First-principles data

* monoclinic Rb$_2$AcLaSe$_4$ (space group No. 10): hybrid DFT (HSE06) computed band gap 3.15 eV
* triclinic BiSb$_3$P$_4$O$_4$ (space group No. 1): HSE06+D3(BJ) computed band gap 1.40 eV
* orthorhombic Ca$_2$C$_3$ (space group No. 58): vdW-DF3-opt1 computed band gap 1.47 eV
* NaZnSb (space group P63/mmc): RS-DDH+SOC computed band gap 1.12 eV
* SrScSb (space group P4/nmm): hybrid DFT (HSE06) computed band gap 0.00 eV
* trigonal InSnS$_3$ (space group No. 162), lattice parameters set to InGeS$_3$ values: DFT (LDA) computed band gap 0.30 eV
* orthorhombic Mg$_2$OS (space group No. 59), at a pressure of 4 GPa: ωB97X computed band gap 9.42 eV
* tetragonal Y$_2$AsN (space group No. 123), at a pressure of 2.5 GPa: r²SCAN+rVV10 computed band gap 0.00 eV
* monoclinic Cd$_3$In$_2$GaAs$_3$S$_3$ (space group No. 8): DFT (r2SCAN) computed band gap 0.69 eV
* LaNbO4 (space group I41/a), -1.5% uniaxial strain along [001]: DFT (r2SCAN) computed band gap 4.63 eV; vs expt.: unstrained LaNbO4 (monoclinic fergusonite, C2/c): band gap = 4.35 eV (powder, UV-vis diffuse reflectance)
* ZnSnN2 (space group R-3m): hybrid DFT (HSE06) computed band gap 1.97 eV
* tetragonal LuSbTe (space group No. 139): hybrid DFT (HSE06) computed band gap 0.00 eV